As measured, bulk NbSi2 (P6222) has a band gap of 0 eV (a metal, no gap).
Q: What does DFT-PBEsol give for the (001) facet of C11b niobium disilicide (16.3 Å slab)?
A: The computed band gap is 0.00 eV.

Task: estimate the HSE06+D3(BJ)-ATM result for In6P3SbAs2 (P31m).
Answer: computed band gap 0.62 eV

Task: estimate the PBE0@PBE result for a 2D form of HfZrS₆ (Pm) (2-layer stack).
Answer: computed band gap 2.65 eV

Q: What does PBE0@PBE give for the (010) facet of GaPN₂O (Cm) (8.8 Å slab)?
A: The computed band gap is 5.09 eV.